[HSE] Y2W in I4/mmm, no. 139, pressure: 4 GPa: calculated bandgap = 0.00 eV
[HSE] Fe3Sn in P63/mmc, +1% biaxial strain in the (10-10) plane, other dimensions held: mean density of states in a window of roughly ±0.2 eV centred on EF = 0.324 states/eV per atom, spin polarisation of the electronic states near the Fermi level = -25.94 %, largest on-site spin moment = 3.091 Bohr magnetons [measured: unstrained Fe3Sn (P63/mmc): ordered moment 2.2 μB (for Fe, saturation magnetisation)]
[r²SCAN] Cs2K2CdAsP in R-3m, R-3m order with 100% unlike pairs: enthalpy of formation = -0.50 eV atom⁻¹
[r²SCAN] Zr4MoC4 in I4/m, no. 87: enthalpy of formation = -0.82 eV atom⁻¹
[GAM] TlFeCl6 in R-3, no. 148, collinear up-up-down state: largest on-site spin moment = 3.847 Bohr magnetons, energy relative to the FM-initialized state = -12.10 meV per Fe atom
[rev-vdW-DF2] chlorogermane (GeH3Cl) in Cmc2_1, no. 36 (remark: doubtful: it includes the strain energy of another functional's geometry): enthalpy of formation = -0.22 eV atom⁻¹
[HSE] RhCoPtAl in Pmmm, no. 47, collinear up-up-down state: net magnetization = 0.22 Bohr magnetons per atom
[HSE] NaHgS in C2/m, no. 12: enthalpy of formation = -0.67 eV atom⁻¹
[r²SCAN] Pt4NiCu5 in P4/mmm, no. 123: net magnetization = 0.07 Bohr magnetons per atom
[HSE] Cs2K2HgSb2 in R-3m, no. 166: calculated bandgap = 1.30 eV
[GAM] HfAu4Cd in C2/m, on the lattice of HfAu4Zn: mean density of states in a window of roughly ±0.2 eV centred on EF = 0.349 states/eV per atom
[HSE] In2GaAlN4 in Amm2, no. 38: V/N = 13.0 Å^3/atom
[r²SCAN] RbO3I in R3m: D_calc = 4.656 g/cc, a-axis length = 6.392 Å, average Rb-site bond length (12 nearest neighbors) = 3.229 Å [measured: density 4.56 g/cm³, a = 6.413 Å]
[r²SCAN] NbRuIrCu in Pmmm, no. 47: a-axis length = 3.617 Å, b-axis lattice constant = 3.922 Å, cell parameter along the c axis = 4.003 Å, D_calc = 13.15 g/cc, ⟨dNN⟩ = 2.668 Å, shortest Nb–X distance (X in the first shell) = 2.668 Å
[GGA-PBEsol] RhAuCu4 in Pmmm: mean density of states in a window of roughly ±0.2 eV centred on EF = 0.739 states/eV per atom
[MACE-MPA-0 (machine-learned potential)] VWMoMn in P42/mmc: energy per atom referenced to the F-43m atomic arrangement = 2.118 meV/atom
[HSE] Ba2SrV2O8 in R-3m, no. 166: calculated direct gap Eg,dir = 5.636 eV, hole conductivity effective mass (directional harmonic mean) = 2.452 m0
[r2SCAN0] ordered GeS0.5Se1.5 in Cm, no. 8: calculated bandgap = 2.99 eV
[r²SCAN] In5GaAl2N4As4 in Pm, no. 6, at the lattice parameters of In5GaAl2N4P4: ⟨dNN⟩ = 2.110 Å, average As-site bond length (4 nearest neighbors) = 2.426 Å
[GLLB-SC] GeP4S7 in P-3m1, no. 164: calculated direct gap Eg,dir = 0.551 eV
[GGA-PBEsol] Hf2NbGa2 in P4/mbm, no. 127, at the lattice parameters of Ta2NbGa2: C33 = 287.9 GPa, C44 = 145.3 GPa, Poisson's ratio (Hill) = 0.275, longitudinal sound velocity vl (polycrystalline) = 5.489 km s⁻¹, S-wave velocity of the polycrystalline material = 3.059 km s⁻¹, Debye temperature from elastic wave velocities = 400.1 K
[GGA-PBEsol] manganese selenate (MnSeO4) in Cmcm, no. 63, (001) in-plane biaxial strain of -0.75%: largest on-site spin moment = 4.428 Bohr magnetons, E(ε) − E(0) = 0.715 meV/atom, mean in-plane normal stress in the tension-positive convention = -0.963 GPa [measured: unstrained MnSeO4 (α, NiSO4 type, Cmcm): ordered moment 4.76 μB (for Mn, 5 K, neutron diffraction)]
[r²SCAN] C3H5NTe2 in P-1, no. 2, pressure: 4 GPa: electron effective mass m* = 1.04 m0
[SCAN] Zr2I4BrCl in Pm, no. 6, pressure: 6 GPa: mean density of states in a window of roughly ±0.2 eV centred on EF = 0.353 states/eV per atom